GGA-PBE gives Ti2NbTa2C5 (C2/m, monoclinic) (ε_biax = +0.75% in the (100) plane) a volume per atom of 11.0 Å^3/atom.
GGA-PBEsol gives Gd2AuSn4 (P-4m2, tetragonal) (-1.2% uniaxial deformation along [100]) a volume per atom of 25.4 Å^3/atom.
GFN1-xTB (tight binding) predicts that In5P4As (I-4m2, tetragonal) (ε_biax = -1.5% in the (001) plane) has a volume per atom of 26.6 Å^3/atom.
GGA-PBE gives InGaAs2 (R-3m, rhombohedral) a volume per atom of 21.6 Å^3/atom.
SevenNet-l3i5 (machine-learned potential) gives 2H-YCuO2 (P6_3/mmc, hexagonal) (under 3 GPa) a volume per atom of 15.3 Å^3/atom.
GGA-PBEsol gives lead indium niobate (Amm2, orthorhombic) a volume per atom of 14.3 Å^3/atom.
GGA-PBE gives LiNiAl2 (Fm-3m) (at 2 GPa) a volume per atom of 12.5 Å^3/atom.
GGA-PBEsol gives Pb2SbF (P4/mmm, tetragonal) a volume per atom of 26.9 Å^3/atom.
GGA-PBEsol gives Ga2AlAsSb2 (P3m1, trigonal) (ε_biax = +1.5% in the (0001) plane) a volume per atom of 27.4 Å^3/atom.
GGA-PBE predicts that Pb3CdSe4 (R-3m, rhombohedral) has a volume per atom of 28.3 Å^3/atom.
rev-vdW-DF2 gives CrTaTe4 (P2/m) (+1% uniaxial strain along [010]) a volume per atom of 26.6 Å^3/atom.
PET-MAD-S 1.6 (machine-learned potential) gives Sn4C3Ge (P3m1, trigonal) (ε_biax = -1.5% in the (11-20) plane) a volume per atom of 18.2 Å^3/atom.
GGA-PBEsol gives antiperovskite Co3GaN a volume per atom of 10.1 Å^3/atom.
PET-OMAD-S (machine-learned potential) predicts that lithium indium diselenide (I4/mcm, tetragonal) has a volume per atom of 22.7 Å^3/atom.
PBE+U gives CaGd3Pt2Si6 (P6/mmm, hexagonal) a volume per atom of 26.9 Å^3/atom.
When unstrained CaF2 (Fm-3m) is measured, the volume is 13.58 Å³/atom (diffraction). PBE+D3(BJ) predicts that fluorite calcium fluoride (ε_biax = -2% in the (001) plane) has a volume per atom of 13.2 Å^3/atom.
As measured, unstrained TiMn2 (P63/mmc) has a volume of 13.38 Å³/atom (diffraction). GGA-PBEsol predicts that C14 TiMn2 (ε_biax = -1% in the (0001) plane) has a volume per atom of 12.0 Å^3/atom.
PET-MAD-S 1.6 (machine-learned potential) gives Cd5Se4Te (I-4m2, tetragonal) a volume per atom of 30.1 Å^3/atom.
SevenNet-l3i5 (machine-learned potential) gives SnGe4Si (Imm2, orthorhombic) (ε_biax = +2% in the (001) plane) a volume per atom of 25.3 Å^3/atom.
GGA-PBE predicts that Al7As4Sb3 (R3m, rhombohedral) has a volume per atom of 26.3 Å^3/atom.
PET-OMat-S (machine-learned potential) gives Cu2SnP2Cl2 (Fmm2, orthorhombic) a volume per atom of 22.6 Å^3/atom.
GGA-PBEsol predicts that CrFeCoNi (Pmm2) has a volume per atom of 10.5 Å^3/atom.
GGA-PBEsol gives Nb2Ti3W3N8 (P3m1) a volume per atom of 10.0 Å^3/atom.
PBE+D3(BJ) gives Sn2ZnO3 (Cmm2, orthorhombic) (under 9 GPa) a volume per atom of 14.1 Å^3/atom.